With DFT-r2SCAN, we obtain for the (100) surface of CaZn3Al (space group I4mm) (4.2 Å film) a density of states within about 0.2 eV of the Fermi level of 0.515 states/eV per atom. With DFT-HSE06, we obtain for the (110) surface of BaPdCuGa2 (space group P4/nmm) (6.5 Å film) a computed band gap of 0.00 eV. Calculations on copper germanate(010) (space group P2₁/c) (6.8 Å thick film) with HISS yield an electron affinity of 4.47 eV. With MACE-MPA-0 (machine-learned potential), we obtain for Co₃Ni₂Pd (space group P3m1) a shear modulus (Hill average) of 97.94 GPa, a Young's modulus (Hill average) of 252.0 GPa, an elastic constant C11 of 344.7 GPa, an elastic constant C12 of 141.2 GPa, an elastic constant C13 of 105.7 GPa and an elastic constant C33 of 373.5 GPa. Calculations on CdClO₂Sb(010) (space group P2₁/m) (10.0 Å thick film) with DFT-r2SCAN yield a mean distance to the nearest neighbour of 2.146 Å, a distance between the film's outermost nuclei of 8.383 Å and a shortest distance between two atoms of 1.971 Å. With DFT-r2SCAN, we obtain for FeRh₄Si₂(0001) (space group R3̄m) (19.9 Å thick film) (remark: doubtful: it includes the strain energy of another functional's geometry) a surface energy of 1.85 J/m2. In experiments on Br2Na4O (I4/mmm), the volume is 21.77 Å³/atom (diffraction). With DFT-PBEsol, we obtain for Br₂Na₄O (space group I4/mmm) a volume of 21.4 Å³/atom. Calculations on a neutral Hf vacancy (next to 8 Ru) in Hf3Ru2Ir (space group P4/mmm) (24-atom cell) with DFT-HSE06 yield a density of states within about 0.4 eV of the Fermi level of 0.208 states/eV per atom. Calculations on a Zn(In) center in Ag₇Au₃In₂ (space group P2/m) (substitution level 1/4) with HISS yield a density of states within about 0.4 eV of the Fermi level of 0.224 states/eV per atom. With HSEsol, we obtain for a Cd(In) center (next to 1 Al, 5 In and 8 Pd) in AlIn₃Pd₄ (space group P4/mmm) (substitution level 1/12) a density of states within about 0.4 eV of the Fermi level of 0.237 states/eV per atom. Calculations on As₄Zr₇ (space group P1̄) with DFT-HSE06 yield a density of states within about 0.4 eV of the Fermi level of 0.504 states/eV per atom. Calculations on Bi₂RhY (space group P4/nmm) with DFT (LDA) (remark: doubtful: it includes the strain energy of another functional's geometry) yield a formation energy of -0.59 eV/atom.